Calculated properties

Within r²SCAN-L, Hf2TiPd2Ni2Sb4 (space group Pm) (remark: doubtful: it includes the strain energy of another functional's geometry) is found to have an E_f of -0.52 eV per atom.
Within rVV10, C4H6P10 (space group P21/c) is found to have an E_f of 0.25 eV per atom.
A sheet of MgGe12 was studied in LDA (remark: doubtful: it includes the strain energy of another functional's geometry), where its E_f equals 0.62 eV per atom.
Within MS-B86bl, LiAg2TaSe4 (space group P-42m) is found to have an E_f of -0.63 eV per atom.
Co4CuIn5 (space group P4/mmm) was studied in r²SCAN (remark: doubtful), where its E_f equals 0.14 eV per atom.
Sc3RuCoAl3Ga (space group Pm) (Pm chemical order, 67% hetero-pairs) was studied in PET-OMat-S (machine-learned potential), where its E_f equals -0.57 eV per atom.
Within r²SCAN, Hg5ZnSTe5 (space group P3m1) is found to have an E_f of -0.23 eV per atom.
Within PBEsol, Au2CuPd7Sn2 (space group Cm) is found to have an E_f of -0.33 eV per atom.
Within PET-MAD-S 1.6 (machine-learned potential), Sc2HfZr3Al6 (space group C2) is found to have an E_f of -0.47 eV per atom.
Within PBEsol, FePd2PtNi4 (space group Pmmm) is found to have an E_f of -0.03 eV per atom.
Within LDA, CoNi (space group P4/nmm) is found to have an E_f of 0.00 eV per atom.
Within HSE06, BaBi2PdO5 (space group P4/mbm) is found to have an E_f of -1.38 eV per atom.
AgSnGe2Te4 (space group P2/m) was studied in HSE06 (remark: doubtful: it includes the strain energy of another functional's geometry), where its E_f equals -0.09 eV per atom.
Within PBEsol, CdSb2 (space group P-3m1) is found to have an E_f of 0.06 eV per atom.
Mg3Zn3S2Se4 (space group Cm) was studied in PBEsol, where its E_f equals -0.99 eV per atom.
Within PBEsol, NaBaPbNbO6 (space group F-43m) is found to have an E_f of -2.12 eV per atom.
Within PBEsol, K2HgSiTe4 (space group P4/nbm) (P-42m chemical order, 100% hetero-pairs) is found to have an E_f of -0.50 eV per atom.
Ga6BP6Sb (space group R3m) was studied in r²SCAN, where its E_f equals -0.30 eV per atom.
Within PET-OMat-S (machine-learned potential), CoNiAuAgSn4 (space group Cm) is found to have an E_f of -0.12 eV per atom.
Within PET-MAD-S 1.6+D3(BJ) (machine-learned potential), Bi2S3 (space group P21/c) is found to have an E_f of -0.45 eV per atom. Experimentally, Bi2S3 (Pnma) has a formation enthalpy of -143.1 kJ/mol (298 K, tabulated standard enthalpy of formation).
Within HSE06, Au2Al2S3Te (space group C2) is found to have an E_f of -0.62 eV per atom.
Within r²SCAN+rVV10, Ti2Ir3Ni2Al3 (space group P4mm) (remark: doubtful: it includes the strain energy of another functional's geometry) is found to have an E_f of -0.85 eV per atom.
Within WC, AlGaSSe2 (space group Cm) (Cm chemical order, 57% hetero-pairs) (remark: doubtful: it includes the strain energy of another functional's geometry) is found to have an E_f of -0.76 eV per atom.
Within PBEsol, BaSrYVO6 (space group I-4) is found to have an E_f of -3.01 eV per atom.